Calculated properties

Formula & Symmetry & System & Theory & Remark & Result & measured \\
\hline
VSe2 & R3m & sheet, 2 layers & r²SCAN+rVV10 & - & largest local spin magnetic moment μ$_{spin}$ 1.124 μB & - \\
LaPd$_4$Al$_3$ intermetallic & No. 12 & - & WC & - & density of states within about 0.4 eV of the Fermi energy 0.482 states/eV per atom & - \\
Pt6Pd2Cu & P-6m2 & - & r2SCAN & - & a 2.718 angstrom; unit-cell parameter c 21.13 angstrom & - \\
Ga$_3$AlN$_2$PSb & No. 44 & - & PBEsol & - & computed E$_g$ 0.00 eV & - \\
L10 PtNi & - & - & r2SCAN & - & density of states within about 0.4 eV of the Fermi energy 1.037 states/eV per atom; spin polarisation of the electronic states near the Fermi level -59.35 %; largest local spin magnetic moment μ$_{spin}$ 0.952 μB & Ni0.5Pt0.5 (alloy, Fm-3m): ordered moment = 0.28 μB (for Ni, magnetic diffuse neutron scattering) \\
Co$_2$Pt$_2$Ni$_3$ intermetallic & No. 12 & (100) face, 12.0 Å film & PBEsol & - & magnetic moment 0.93 Bohr magnetons per atom & - \\
Mg$_3$Gd$_2$Ni$_2$ intermetallic & No. 65 & (110) face, 7.6 Å film & PBEsol & - & density of states within about 0.2 eV of the Fermi energy 0.871 states/eV per atom; spin polarisation of the electronic states near the Fermi level -1.90 %; largest local spin magnetic moment μ$_{spin}$ 6.999 μB & - \\
Sc2NbZn & P4/mmm & neutral Sc-on-Nb antisite, 32-atom cell & HSE06 & - & density of states within about 0.4 eV of the Fermi energy 0.631 states/eV per atom & - \\
Zn2PbTe4 & Fmm2 & - & PBEsol & - & volume 30.9 Å^3/atom & - \\
Zn$_4$Mg$_4$S$_5$Se$_3$ & No. 156 & indium at the zinc position (In$_{\mathrm{Zn}}$) (site 4 of 4), 1 in 12 & DD-r²SCANH & doubtful: a missing or small moment may come from starting with too little spin, or none & computed width of the largest electronic gap close to E$_F$ 2.637 eV; computed HOMO-LUMO energy gap ΔE$_{HL}$ 0.000 eV; total spin moment per cell 0.000 μB; largest local spin magnetic moment μ$_{spin}$ 0.023 μB & - \\
defect antifluorite CoLi$_6$O$_4$ & - & - & PBEsol+SOC & - & largest local spin magnetic moment μ$_{spin}$ 2.416 μB; magnitude of the largest atomic orbital magnetic moment 0.189 μB & - \\
Ti$_3$Ru intermetallic & No. 63 & (010) face, 13.3 Å film & HSE12s & doubtful: it includes the strain energy of another functional's geometry & specific surface energy 2.11 J/m^2 & - \\